Calculated properties

* Mn₃Co₄Ga (R3̄m): r²SCAN maximum local magnetic moment 3.25 Bohr magnetons, saturation magnetization 0.00 T, magnitude of the spin polarisation of the Fermi-level density of states 0.00 %, energy advantage of parallel spin alignment over the best alternative arrangement -16 meV per magnetic atom
* Y₆FeSb₂ (P6̄2m): r²SCAN maximum local magnetic moment 2.76 Bohr magnetons, saturation magnetization 0.03 T, magnitude of the spin polarisation of the Fermi-level density of states 4 %, energy advantage of parallel spin alignment over the best alternative arrangement 55 meV per magnetic atom
* Ba₈V₇O₂₂ (C2/m): r2SCAN+U (remark: the magnetic order is undecided) maximum local magnetic moment 1.52 Bohr magnetons, saturation magnetization 0.15 T, energy advantage of parallel spin alignment over the best alternative arrangement 1 meV per magnetic atom
* Cu(AsF₆)F (Imma): r2SCAN+U maximum local magnetic moment 0.80 Bohr magnetons, saturation magnetization 0.00 T, energy advantage of parallel spin alignment over the best alternative arrangement -18 meV per magnetic atom
* Li₄Fe₃AlO₈ (P4̄m2): r2SCAN+U maximum local magnetic moment 3.95 Bohr magnetons, saturation magnetization 0.00 T, energy advantage of parallel spin alignment over the best alternative arrangement -192 meV per magnetic atom
* β-Cu₂V₂O₇ (C2/c): r²SCAN maximum local magnetic moment 0.66 Bohr magnetons, saturation magnetization 0.00 T, energy advantage of parallel spin alignment over the best alternative arrangement -17 meV per magnetic atom; vs experiment: Cu2V2O7 (Fdd2): ordered moment = 0.84 μB (for Cu, 5 K, neutron powder diffraction)
* Li₃FeCr₂O₆ (C2/m): r2SCAN+U maximum local magnetic moment 3.97 Bohr magnetons, saturation magnetization 0.00 T, energy advantage of parallel spin alignment over the best alternative arrangement -44 meV per magnetic atom
* La₅Sb₃ (P6₃/mcm): r²SCAN (remark: the magnetic order is undecided) maximum local magnetic moment 0.30 Bohr magnetons, saturation magnetization 0.08 T, magnitude of the spin polarisation of the Fermi-level density of states 16 %, energy advantage of parallel spin alignment over the best alternative arrangement 2 meV per magnetic atom